Simulation summary

Experiment gives MoI2 (Cmce) a formation enthalpy of -105 kJ/mol. Calculations on molybdenum diiodide in Cmce with r2SCANh yield a formation energy of -0.51 eV per atom.

In experiments on MgF2 (P42/mnm), the electronic permittivity is 1.9 (rutile). Calculations on rutile magnesium fluoride in P4_2/mnm (r2SCAN-optimized structure) with r2SCAN with independent particles and HSE06's gap yield an electronic permittivity of 1.89.

Experimentally, PbSe (Fm-3m) has a formation enthalpy of -100 kJ/mol (cubic, 298 K). With B3LYP, we obtain for rock-salt PbSe in Fm-3m a formation energy of -0.67 eV per atom.

Experimentally, As2O3 (P21/c) has a = 4.546, b = 13.001 Å (X-ray diffraction, on the paper's own axes). Calculations on claudetite I (diarsenic trioxide) with optB88-vdW yield a lattice constant a of 4.553 Å, a lattice constant b of 12.921 Å, a lattice constant c of 6.789 Å and a cell angle β of 127.23 degrees.

With DD-r2SCANH with spin-orbit coupling, we obtain for yttrium molybdenum oxide (Y2Mo4O15) in P2_1/c (r2SCAN-optimized structure) a calculated least direct gap of 6.26 eV.

In the lab, LuIr2 (Fd-3m) shows a volume of 17.18 Å³/atom (diffraction). Calculations on LuIr2 in Fd-3m with r2SCAN+D3 yield a volume of 17.1 Å³ per atom.

Experiment gives AgGaTe2 (I-42d) a cohesive energy of 2.81 eV per atom (heat of atomization). With DFT (r2SCAN), we obtain for chalcopyrite silver gallium telluride a cohesive energy of 2.90 eV per atom.

In the lab, Na2Mg(CO3)2 (R-3) shows a bulk modulus of 71.1 GPa (single crystal, synchrotron single-crystal XRD in a diamond-anvil cell to 13.7 GPa). With r2SCAN+rVV10, Reuss's bound, as under hydrostatic pressure, we obtain for Na2Mg(CO3)2 in R-3 a bulk modulus of 78 GPa.

Experimentally, TmPO4 (I41/amd) has a bulk modulus of 144 GPa (zircon, 300 K, high-pressure XRD). With RPA, we obtain for xenotime thulium orthophosphate (r2SCAN-optimized structure) (remark: Reuss's bound; only a stand-in for this quantity) a bulk modulus of 158 GPa.

As measured, TmPt3 (Pm-3m) has a volume of 16.48 Å³/atom (diffraction). Calculations on L12 TmPt3 with r2SCAN+D3 yield a volume of 16.4 Å³ per atom.

Experimentally, NbIr (P4/mmm) has a bulk modulus of 301 GPa (CuAu type). With r2SCAN+D4, we obtain for CuAu-type NbIr a bulk modulus of 281 GPa.

In experiments on BaFe2Se3 (Pnma), the Debye temperature is 205 K (orthorhombic, double chains of edge-sharing FeSe4 tetrahedra, single crystal, calorimetric, heat capacity). Calculations on barium iron selenide (BaFe2Se3) in Pnma with DFT (r2SCAN) yield a longitudinal speed of sound of 3.34 km/s, a transverse speed of sound of 1.82 km/s and a Debye temperature of 204 K.

Calculations on trogtalite (cobalt diselenide) with MS2 yield a spin moment of Co of 1.03 μB.

Measurements on Ba4Ga4SnSe12 (P-421c) find a band gap of 2.16 eV (tetragonal). With optB86b-vdW, we obtain for Ba4Ga4SnSe12 in P-421c a calculated least direct gap of 1.31 eV.

Measurements on BaHgS2 (Pmc21) find a volume of 27.86 Å³/atom (296 K, diffraction). With revTPSS, we obtain for barium mercury sulfide (BaHgS2) in Pmc2_1 a volume of 28.1 Å³ per atom.

In experiments on NbF5 (C2/m), the formation enthalpy is -1810 kJ/mol (298 K). With DFT-LDA, we obtain for niobium pentafluoride in C2/m a formation energy of -3.29 eV per atom.

In experiments on CsH (Fm-3m), the formation enthalpy is -13.5 kcal/mol (rock-salt). With rVV10, we obtain for NaCl-type cesium hydride a formation energy of -0.26 eV per atom.

In experiments on AgAlSe2 (I-42d), the band gap is 2.55 eV. With G0W0@PBE, we obtain for chalcopyrite silver aluminum diselenide (r2SCAN-optimized structure) a calculated least direct gap of 2.32 eV.

Calculations on L10 platinum manganese with PBE+D3 yield a formation energy of -0.45 eV per atom.

Experiment gives ZnSiN2 (Pna21) a = 5.246, b = 6.28, c = 5.022 Å (powder XRD, on the paper's own axes). With r2SCAN0, we obtain for orthorhombic zinc silicon nitride in Pna2_1 a lattice constant a of 5.214 Å, a lattice constant b of 6.237 Å and a lattice constant c of 4.994 Å.

With DFT (PBEsol), we obtain for PbFeO(BO3) in Pnma an isotropic shear modulus of 35.0 GPa, an isotropic Young's modulus of 89.2 GPa, an isotropic Poisson's ratio of 0.274, an elastic constant C11 of 61.0 GPa, an elastic constant C12 of 30.8 GPa and an elastic constant C13 of 66.9 GPa.

With vdW-DF2, we obtain for pyrite-type manganese ditelluride (remark: in its own antiferromagnetic order) a magnetic moment of 0.00 μB per atom.

Measurements on B2S3 (phase not stated) find a band gap of 3.7 eV. With optB86b-vdW, we obtain for monoclinic diboron trisulfide a calculated band gap of 1.89 eV.

In the lab, Ca(OH)2 (P-3m1) shows a volume of 10.84 Å³/atom (83 K, diffraction). Calculations on hydrated lime in P-3m1 with revTPSS yield a volume of 11.0 Å³ per atom.